* Zr3GeO [Cmcm, no. 63], (110) surface plane, t_film = 13.4 Å: DFT (LDA) work function φ 3.80 eV
* ReB2-type ruthenium diboride [P63/mmc, no. 194], (11-20) surface plane, t_film = 8.7 Å: DFT-PBEsol work function φ 5.23 eV
* Ta3TiC2Sn2 [P3m1, no. 156], (11-20) surface plane, t_film = 4.8 Å: DFT-HSE06 work function φ 4.03 eV
* Rh7Al3 [C2/m], (110) surface, 7.8 Å film: AM05 work function φ 4.52 eV
* Pd2Nb, slab cut parallel to the (010) plane, ~10 Å thick, outermost Pd replaced by Ni: HSE12 work function φ 4.15 eV
* W2Ti2C3 [C2/m, no. 12], (001) surface plane, t_film = 15.4 Å: DFT-HSE06 work function φ 4.01 eV
* Cu6La2Sr [P6/mmm, no. 191], (10-10) surface plane, t_film = 12.8 Å: AM05 work function φ 2.85 eV
* CrHfSi [Pnma, no. 62], (010) surface plane, t_film = 6.8 Å: DFT-HSE06 work function φ 3.97 eV
* In2Sc4O [I4/mmm, no. 139], (001) surface plane, t_film = 15.1 Å: r2SCAN+D3(BJ)-ATM (remark: doubtful) work function φ 3.56 eV
* Ru2GdB2 [Fddd, no. 70], (001) surface plane, t_film = 7.3 Å: DFT-PBEsol work function φ 3.66 eV
* SrMg5In2 [Immm], (010) surface, 13.0 Å film: TM work function φ 3.51 eV
* MgIn2 [P-62m], (10-10) surface, 19.4 Å film: DFT-PBEsol work function φ 3.74 eV
* TaY4N5 [I4, no. 79], (110) surface plane, t_film = 5.3 Å: HSEsol work function φ 2.46 eV
* AlYC [Cmcm, no. 63], (110) surface plane, t_film = 13.0 Å: r2SCAN+SOC work function φ 3.22 eV
* Sn2InPd2RhY3 [Amm2, no. 38], (110) surface plane, t_film = 7.1 Å: r2SCAN+SOC work function φ 3.49 eV
* Al4CoTi, slab cut parallel to the (010) plane, around 10 Å in thickness, indices relative to the ordered structure's axes, outermost Al exchanged for Pt: DFT (LDA) work function φ 4.89 eV
* MoWTaSe6 [Cm, no. 8], free-standing 2D crystal, 1 layer thick: optB88-vdW work function φ 5.66 eV
* Ga2CoTi, slab cut parallel to the (001) plane, around 9 Å in thickness, indices relative to the ordered structure's axes, outermost Ga exchanged for Si: DFT (LDA) work function φ 4.66 eV
* Al3Pt [Pnma, no. 62], (100) surface plane, t_film = 10.2 Å: r2SCAN+rVV10 work function φ 4.35 eV
* 2H-TaS2 [P63/mmc], sheet, 3 layers: r2SCAN+D3(BJ) work function φ 6.08 eV [measured: TaS2 (P63/mmc): work function = 5.6 eV]
* BaMgAg [I4/mmm], (100) surface, 9.4 Å film: DFT-r2SCAN work function φ 2.63 eV
* CoTiGe [P63mc, no. 186], (10-10) surface plane, t_film = 6.9 Å: DFT (LDA) work function φ 4.63 eV
* Pt4Co [I4/m, no. 87], (110) surface plane, t_film = 8.6 Å: DFT-r2SCAN work function φ 5.28 eV
* CuRhYLa [F-43m, no. 216], (110) surface plane, t_film = 7.4 Å: DFT-PBEsol work function φ 3.12 eV